First-principles data

the study of a defect in HSE06 (with r2SCAN's lattice and size correction) run on 6H-SiC (P63mc), P on C's site finished: HSE06 donor charge transition level below the conduction band minimum = 0.12 eV, HSE06 ionization energy of the deepest defect level, measured from the nearer band edge = 0.12 eV
r²SCAN run on NaScGe2O6 (C2/c, no. 15) finished: elongation of the Wulff polyhedron = 1.201, equilibrium morphology flatness = 1.11, Wulff area ratio A_{hkl}/A_total for the dominant form = 52 %, area-weighted mean surface energy from the Wulff construction = 0.95 J m-2, energy of formation of a 5 nm nanocrystal = -2.325 eV atom⁻¹, sphericity Ψ of the equilibrium particle shape = 0.87
r2SCAN+rVV10 run on Ga3AlP4 (I-42m, no. 121) finished: E_f = -0.56 eV atom⁻¹
r²SCAN run on KBaGdMo3O12 (C2, no. 5), (100) facet finished: surface energy γ = 0.57 J m-2
the study of doping limits (r2SCAN, against HSE06's band edges) run on BaCa2In6O12 (P-6, no. 174) finished: n-type doping limit below the conduction band minimum = 1.34 eV, E_pin(p-type) − E_VBM = 1.27 eV
r2SCAN+rVV10 run on YTe3 (Cmcm, no. 63) finished: shear modulus = 25 GPa, modulus of elasticity = 64 GPa
r²SCAN run on Ta3WRu (Cmcm, no. 63) finished: net spin moment = 0.00 μB per atom
HSE06, as a correction to r2SCAN+rVV10 run on ErInF6 (Fm-3m), (100) surface (remark: 4f levels left out) finished: IP (HSE06) = 12.40 eV, E_vac − E_CBM (HSE06, most stable face) = 4.13 eV
r²SCAN run on CeTa2Ru3 (P4/mmm), (001) surface finished: r2SCAN energy change on adsorption of H2O without dissociation = -0.78 eV
HSE run on spinel MgCr2O4 finished: calculated min. direct gap = 4.75 eV [experiment: MgCr2O4 (Fd-3m): band gap 3.47 eV (nanostructure, UV-vis absorbance)]
r2SCAN+rVV10 run on rock-salt SnTe (Fm-3m), neutral Te vacancy, Te-rich finished: defect formation enthalpy ΔHf = 2.08 eV
r²SCAN run on YCu9Si2 (I4_1/amd, no. 141) finished: net spin moment = 0.00 μB per atom
a Pourbaix diagram (r2SCAN, with tabulated energies of ions and oxides) run on Zn16Ti7SnO32 (C2/m, no. 12), pH: 7 finished: energy above the Pourbaix hull at pH = 7 and E = 1.23 V = 0.07 eV atom⁻¹, fraction of non-O, non-H atoms dissolved or released as gas at pH 7 and 1.23 V = 67 %, PBR based on oxygen-containing solid products (pH 7, 1.23 V) = 0.4
r²SCAN run on YZrMn4Ge4 (P4/mmm, no. 123) finished: theoretical density = 6.64 g cm⁻³, energy above the convex hull of competing phases = 56 meV atom⁻¹, cohesive energy of the solid = 4.31 eV atom⁻¹, D(EF) = 0.49 per eV per atom
r2SCAN+rVV10 run on In2SbSe (I41/amd) finished: V/N = 26.0 Å3/atom
r²SCAN run on Sc3Cu3Sb4 (I-43d, no. 220), (111) facet finished: surface energy γ = 1.03 J m-2